Task: estimate the DFT (r2SCAN) result for a disordered solid solution of V₀.₂₅Fe₀.₇₅ [Im3̄m, no. 229].
Answer: volume 12.0 Å³ per atom

Task: estimate the r2SCAN+rVV10 result for NiTeF₂ [P2/c, no. 13].
Answer: volume 17.6 Å³ per atom

Q: What does r2SCAN+rVV10 give for PdIrSr₆ [C2/m, no. 12]?
A: The volume is 41.7 Å³ per atom.

Q: What does DFT (r2SCAN) give for ordered In₀.₅Al₀.₅N [Pna2₁, no. 33]?
A: The volume is 12.7 Å³ per atom.

Task: estimate the r2SCAN+rVV10 result for In2Se3 [C2/m].
Answer: volume 28.6 Å³ per atom
Measurements on In2Se3 (R-3m) find a volume of 27.85 Å³/atom (diffraction).

Q: What does DFT (r2SCAN) give for a disordered solid solution of ZnGa₀.₅Rh₁.₅O₄ [Fd3̄m, no. 227]?
A: The volume is 10.9 Å³ per atom.

Task: estimate the DFT (r2SCAN) result for a disordered solid solution of CrFeB [I4/mcm, no. 140].
Answer: volume 9.2 Å³ per atom

Q: What does r2SCAN+rVV10 give for a disordered solid solution of PdS₀.₅Se₁.₅ [Pbca, no. 61]?
A: The volume is 21.3 Å³ per atom.

Q: What does r2SCAN+rVV10 give for a disordered solid solution of Pb₀.₄₈₉Ca₀.₅₁₁Se [Fm3̄m, no. 225]?
A: The volume is 27.5 Å³ per atom.

Task: estimate the DFT (r2SCAN) result for a disordered solid solution of Y₀.₇₅Zr₀.₂₅B₂ [P6/mmm, no. 191].
Answer: volume 11.6 Å³ per atom

Q: What does r2SCAN+rVV10 give for a disordered solid solution of Sr₀.₇₆₂Ca₂.₂₃₈SnO [Pm3̄m, no. 221]?
A: The volume is 23.3 Å³ per atom.

Q: What does r2SCAN+rVV10 give for YbBi2 [Cmcm]?
A: The volume is 29.2 Å³ per atom.